Cd<sub>2</sub>O<sub>4</sub>Zr [C2/m] / HSE06 / calculated energy band gap 3.4 eV
orthorhombic OPb / HSE06 with spin-orbit coupling / calculated energy band gap 2.9 eV; vs experiment: band gap = 2.7 eV (at an unstated temperature)
O<sub>5</sub>Pr<sub>2</sub>Ti [Pnma] / HSE06 (remark: 4f levels left out) / calculated energy band gap 5.2 eV
F<sub>6</sub>KTa [P4<sub>2</sub>/mcm] / HSE06 / calculated energy band gap 8.6 eV